Computed values

- LiNaCl₂ in P4/mmm: DFT-PBE (remark: without LO-TO splitting) highest zone-center phonon frequency 231 cm⁻¹
- Ge₄HfSnO₈ in P2/m: DFT-PBEsol formation energy -1.78 eV per atom
- Al2PCl2Br in P2/m: PET-OMat-S+D3(BJ) (machine-learned potential) lowest optical phonon at the zone centre (negative if imaginary) 26.16 cm⁻¹
- Ta₃Si₄C₅Ge₂ in Cm: PET-OMat-S (machine-learned potential) formation energy 0.18 eV per atom
- PbSnI6, sheet, +4.8% biaxial strain in its plane: GLLB-SC calculated smallest direct gap 2.170 eV
- Hf3VAlSi3 in Pm: PET-OMAD-S (machine-learned potential) volume 16.3 Å³ per atom
- Zr₃GeO₈ in I4̄2m, ε_biax = +1.6% in the (001) plane: PET-OMat-S (machine-learned potential) volume 11.5 Å³ per atom [expt.: unstrained Zr3GeO8 (I-42m): volume = 10.91 Å³/atom (diffraction)]
- B₃Al₂Sb₅ in I4̄m2, +1% biaxial strain in (001), no Poisson relaxation: LAK calculated smallest direct gap 0.430 eV
- SnNiPdCu in F4̄3m: DFT-PBEsol density of states within about 0.2 eV of the Fermi level 0.502 states/eV per atom, mean Fermi velocity 6.953 10⁵ m/s
- Ni₃CoB₂ in Fmm2, ε_biax = +1.5% in the (001) plane: DFT-PBE lattice constant a 4.299 Å, lattice constant b 7.143 Å, lattice constant c 6.966 Å, density 7.968 g/cm³, mean distance to the nearest neighbour 2.131 Å, shortest distance from B to its first shell of neighbours 2.118 Å
- Re2B in I4/mcm: SCAN density of states within about 0.2 eV of the Fermi level 0.389 states/eV per atom
- In₂Na₂S₃ in C2/m: DFT-PBE shortest distance from In to its first shell of neighbours 2.536 Å, longest distance from In to its first shell of neighbours 2.767 Å
- ScFeO₃ in R32, using the FeGaO₃ cell parameters: DFT-PBEsol shear modulus (Hill average) 82.90 GPa, Young's modulus (Hill average) 223.8 GPa, largest spin moment on one atom 3.228 μB [expt.: unstrained ScFeO3 (R3c): ordered moment = 3.71 μB (for Fe, roughly, at 5 K)]
- WSnO₅ in Pmc2₁, [001] axis strained uniaxially by +2%: r2SCAN+SOC hole mass (harmonic mean over directions) 5.100 m_e, energy relative to the unstrained cell 0.681 meV/atom, uniaxial stress, positive in tension 0.694 GPa
- Sn₂CuAu in C2/m, [001] axis strained uniaxially by -3%: DFT-PBE lattice constant a 22.77 Å, lattice constant b 4.330 Å, lattice constant c 5.183 Å, density 9.706 g/cm³, mean distance to the nearest neighbour 2.687 Å, shortest distance from Au to its first shell of neighbours 2.592 Å
- Sn₃Ge₃N₈ in C2: RPBE calculated smallest direct gap 0.747 eV
- Al₂₃Gd₆B in I4/mmm: PBE+U largest spin moment on one atom 6.930 μB
- thallium monoiodide, 2D form: DFT (r2SCAN) lowest optical phonon at the zone centre (negative if imaginary) 20.31 cm⁻¹
- KScCuO3 in Imm2: DFT-PBE volume 12.9 Å³ per atom
- Cd3SSeTe in P3m1: DFT-PBE volume 30.6 Å³ per atom
- W4Se7Te in P3m1, +1% biaxial strain in the (0001) plane: GFN1-xTB (tight binding) energy relative to the unstrained cell 2.291 meV/atom, mean in-plane stress, positive in tension 1.905 GPa
- GeSiCSn in Pmm2: DFT-PBE lattice constant a 3.179 Å, lattice constant b 4.037 Å, lattice constant c 5.831 Å, density 5.135 g/cm³, mean distance to the nearest neighbour 2.127 Å
- Au₃Mg in Pm3̄m: AM05 density of states within about 0.2 eV of the Fermi level 0.298 states/eV per atom
- InAlPSb in Pmm2: PET-OMat-S (machine-learned potential) (remark: without LO-TO splitting) highest zone-center phonon frequency 352 cm⁻¹
- Al₅GaSb₆ in Pmm2: PBE0 calculated band gap 2.21 eV
- MnFe3Pd2Pt2 in P4mm, -2.4% uniaxial strain along [001]: DFT-PBE volume 14.1 Å³ per atom
- Li₄Cl₃Br in C2/m, ε_biax = -2.4% in the (010) plane: DFT (r2SCAN) (remark: doubtful) hole mass (harmonic mean over directions) 1.173 m_e
- PtPdTi₂GeSi in Pmm2: PET-OMat-S (machine-learned potential) volume 17.4 Å³ per atom
- InBNSb in P3m1: DFT-PBEsol lowest optical phonon at the zone centre (negative if imaginary) 63.72 cm⁻¹
- luberoite (Pt₅Se₄), ε_biax = -1.5% in the (001) plane: DFT (r2SCAN) density of states within about 0.4 eV of the Fermi level 0.296 states/eV per atom, energy relative to the unstrained cell 6.687 meV/atom, mean in-plane stress, positive in tension -3.863 GPa
- GaCo₂Fe in Cmmm, ε_biax = +3% in the (001) plane: SevenNet-0 (machine-learned potential) energy relative to the unstrained cell 5.177 meV/atom, mean in-plane stress, positive in tension 2.437 GPa
- Zn₄GeSi₃N₈ in P4̄, ε_biax = +0.8% in the (110) plane: DFT (r2SCAN) energy relative to the unstrained cell 1.738 meV/atom, mean in-plane stress, positive in tension 3.472 GPa